First-principles data

* NiCo2TeO6 in R3: r²SCAN+U largest atomic moment 2.59 μB, magnetisation 0.00 T, lead of parallel spins over the best other order -15 meV per magnetic atom
* FeSb2 in Pnnm: r²SCAN largest atomic moment 2.08 μB, magnetisation 0.00 T, size of the spin polarisation at Fermi level 0.0 %
* Ba2Nb2O5 in P4/mmm, no. 123: r²SCAN largest atomic moment 0.65 μB, magnetisation 0.00 T, size of the spin polarisation at Fermi level 0.0 %, lead of parallel spins over the best other order -10.8 meV per magnetic atom
* L12-ordered Fe3Pt: r²SCAN largest atomic moment 3.11 μB, magnetisation 2.08 T, size of the spin polarisation at Fermi level 77 %, lead of parallel spins over the best other order 118 meV per magnetic atom; vs experimental value: ordered moment = 2.7 μB (for Fe), saturation moment per atom = 2.15 μB
* Mn2Os7C in P-6m2: r²SCAN largest atomic moment 2.18 μB, magnetisation 0.00 T, size of the spin polarisation at Fermi level 0.0 %, lead of parallel spins over the best other order -101 meV per magnetic atom
* LuNbFeRu in F-43m, no. 216: r²SCAN largest atomic moment 1.78 μB, magnetisation 0.00 T, size of the spin polarisation at Fermi level 0.0 %, lead of parallel spins over the best other order -71.6 meV per magnetic atom
* GdIrBeH2 in P63/mmc, no. 194: r²SCAN (remark: the magnetic order is undecided) largest atomic moment 6.93 μB, magnetisation 1.41 T, size of the spin polarisation at Fermi level 3 %, lead of parallel spins over the best other order 0.0 meV per magnetic atom
* Li6BaAu in R-3m, no. 166: r²SCAN largest atomic moment 0.18 μB, magnetisation 0.04 T, size of the spin polarisation at Fermi level 8 %
* La2MgRu3 in R-3m, no. 166: r²SCAN largest atomic moment 0.86 μB, size of the spin polarisation at Fermi level 0.0 %
* Fe3CoN in Pm-3m, no. 221: r²SCAN largest atomic moment 2.54 μB, magnetisation 2.16 T, size of the spin polarisation at Fermi level 83 %, lead of parallel spins over the best other order 94 meV per magnetic atom
* Zr3Ru2Rh4B6 in P1, no. 1: r²SCAN (remark: the magnetic order is undecided) largest atomic moment 0.12 μB, magnetisation 0.02 T, size of the spin polarisation at Fermi level 4 %, lead of parallel spins over the best other order 0.0 meV per magnetic atom
* KMnInAs2 in P3m1: r²SCAN largest atomic moment 4.20 μB, magnetisation 0.00 T, lead of parallel spins over the best other order -96.5 meV per magnetic atom